DFT results

Within r2SCAN, a (100)-oriented ordered Mg0.8Zn0.2O surface in #12 (thickness t = 12.9 Å) is found to have a VBM depth below vacuum of 4.43 eV. Within PBE+D3(BJ), SnMoSSe3 in #8 is found to have an average volume per atom of 21.9 Å^3/atom. Fe substituting for Re in hexagonal ReB2 in P63/mmc (1 in 8) was studied in BLYP, where its mean density of states in a window of roughly ±0.4 eV centred on E_F equals 0.233 states/eV per atom. WMo2CrN4 in P3m1 was studied in PBEsol (remark: doubtful), where its mean density of states in a window of roughly ±0.4 eV centred on E_F equals 0.548 states/eV per atom. Within PBEsol, a (100)-oriented NiFe surface in #59 (thickness t = 3.8 Å) is found to have an E_surf of 2.65 J/m². The (110) surface of AgAlTe2 in I-42d (13.2 Å film) was studied in PBEsol+D3(BJ) (remark: doubtful: it includes the strain energy of another functional's geometry), where its E_surf equals 0.60 J/m². a (11-20)-oriented Cu3Zn surface in #166 (thickness t = 7.6 Å) was studied in PBE (remark: doubtful: it includes the strain energy of another functional's geometry), where its E_surf equals 1.31 J/m². The (010) surface of TiPtSi2 in Pmc21 (18.7 Å film) was studied in r2SCAN, where its E_surf equals 1.39 J/m². Within PBE, a (11-20)-oriented HgZnBiBr surface in #156 (thickness t = 4.7 Å) is found to have a VBM depth below vacuum of 5.08 eV. Within PBEsol, the neutral point defect Sn_Ge (next to 4 Ge) in SnGe2 in #164 (Ge-rich limit, 24-atom supercell) is found to have a formation energy E_f of -0.17 eV. PbSi2GeSn2 in #156 was studied in WC, where its mean density of states in a window of roughly ±0.4 eV centred on E_F equals 0.087 states/eV per atom. BiSb3Se2Te4 in #8 was studied in PBE+D3(BJ), where its average volume per atom equals 30.2 Å^3/atom. NbSiAs in #129 was studied in PET-MAD-S 1.6 (machine-learned potential), where its average volume per atom equals 16.2 Å^3/atom. As measured, it has a volume of 16.04 Å³/atom (diffraction). a (11-20)-oriented TiHfCN surface in #166 (thickness t = 7.8 Å) was studied in PBEsol, where its average nearest-neighbor distance equals 2.092 Å, its distance between the top and bottom atomic planes of the slab equals 6.319 Å and its minimum interatomic distance equals 1.970 Å. Within PET-OMat-S (machine-learned potential), LaAuSb2 in #129 is found to have an E_form of -0.77 eV per atom. Within r2SCAN, the (100) surface of Ta2NbC3 in C2/m (6.7 Å film) (remark: doubtful: it includes the strain energy of another functional's geometry) is found to have an E_surf of 1.61 J/m². Within PBEsol, the point defect Mn_Fe in AgFeO2 in #166 (25% Mn substitution) is found to have a mean density of states in a window of roughly ±0.4 eV centred on E_F of 0.545 states/eV per atom, a spin polarization near the Fermi level of -75.79 %, a total spin moment m_s of the cell of 5.319 Bohr magnetons and a maximum atom-resolved spin moment of 2.432 Bohr magnetons. The point defect Y_Cd in ordered Cd0.5Zn0.5O in #156 (1-in-9 replacement) was studied in PET-OMat-S (machine-learned potential), where its substitutional energy equals -5.28 eV. Within PBEsol, a (110)-oriented FeCoNi2 surface in #99 (thickness t = 3.5 Å) is found to have an average nearest-neighbor distance of 2.351 Å, a distance between the top and bottom atomic planes of the slab of 1.805 Å and a minimum interatomic distance of 2.298 Å. a (11-20)-oriented AuCd surface in #166 (thickness t = 6.0 Å) was studied in PBEsol, where its E_surf equals 0.81 J/m². C substituting for N (site 2 of 6) in In2Ga3AlN6 in P3m1 (1 in 18) was studied in r2SCAN, where its a equals 3.285 Å, its cell length c equals 16.25 Å, its average nearest-neighbor distance at the 4-coordinate dopant site equals 1.984 Å and its per-atom volume change ΔV/V_0 equals 0.708 %. The neutral point defect Cd_i in CdZn2O3 in #36 (24 atoms per supercell) was studied in r2SCAN, where its max. displacement of host atoms equals 1.967 Å. Within PBE, a (10-10)-oriented NbC surface in #194 (thickness t = 9.6 Å) is found to have an average nearest-neighbor distance of 2.111 Å, a distance between the top and bottom atomic planes of the slab of 7.583 Å and a minimum interatomic distance of 2.055 Å. Within r2SCAN, Hf2MoWO10 in Cm is found to have a ρ_calc of 6.990 g/cm3, an average nearest-neighbor distance of 1.880 Å, an a of 7.818 Å, a unit-cell edge length b of 7.539 Å, a cell length c of 7.098 Å and an interaxial angle β in the conventional cell of 115.2 degrees.